| Crystal | Space group | Case | Method | Remark | Result | expt. |
|---|---|---|---|---|---|---|
| NbMo3S7Se | P3m1, no. 156 | Sb incorporated on the S sublattice (site 6 of 7), 1 of 21 replaced | MACE-MPA-0 (machine-learned potential) | doubtful: it includes the strain energy of another functional's geometry | energy of substitution 1.41 eV | - |
| GaBi | P4/nmm | - | PBEsol | - | volume per atom 25.7 Å³ per atom | - |
| NiSi | Pmmn | (010) surface, 9.8 Å film | PBEsol | - | surface energy per unit area 1.93 J m⁻² | - |
| Ba2Ag2CS | P-6m2 | - | PBEsol | - | volume per atom 23.0 Å³ per atom | - |
| RhCo intermetallic | P-6m2, no. 187 | - | MACE-MPA-0 (machine-learned potential) | - | elastic tensor component C44 97.79 GPa | - |
| LiAuSn2 intermetallic | P-3m1, no. 164 | (10-10) surface plane, d_slab = 3.7 Å | LDA | - | surface energy per unit area 0.70 J m⁻² | - |
| monoclinic HfO2 | P21/c | (010) surface, 5.2 Å film | LDA | - | computed electronic band gap 2.29 eV | bulk HfO2 (monoclinic, P21/c): band gap = 5.7 eV |
| CrSiTe3 | R-3 | Al substituting for Si, 1 in 6 | rev-vdW-DF2 | - | energy of substitution -0.10 eV | - |
| Ga3AsSb2 | Imm2, no. 44 | (010) surface plane, d_slab = 6.4 Å | PBE | - | electron affinity 4.64 eV | - |
| tungsten rhenium boride WReB | Fmmm, no. 69 | - | SevenNet-0 (machine-learned potential) | - | formation enthalpy -0.31 eV per atom | - |
| In5GaTe4Se2 | - | atomically thin sheet | PBEsol | - | nearest-neighbor distance averaged over all atoms 2.680 Å; thickness between the outermost atoms 5.706 Å; lattice parameter along the a axis 4.157 Å; unit-cell edge length b 21.48 Å; mean nearest-neighbour (NN) distance of selenium for a coordination number of 3 2.631 Å; mean nearest-neighbour (NN) distance of tellurium for a coordination number of 3 2.802 Å | - |
| phosphorus | Cmce, no. 64 | - | PBE+D3(BJ) | - | lattice parameter along the a axis 3.317 Å; unit-cell edge length b 10.19 Å; unit-cell parameter c 4.173 Å; density ρ 2.916 g/cc; nearest-neighbor distance averaged over all atoms 2.223 Å; mean nearest-neighbour (NN) distance of phosphorus for a coordination number of 3 2.231 Å | a = 3.313, b = 10.473, c = 4.374 Å (orthorhombic black phosphorus (A17), neutron powder diffraction, on the paper's own axes), density = 2.7 g/cm³ (black, 293 K) |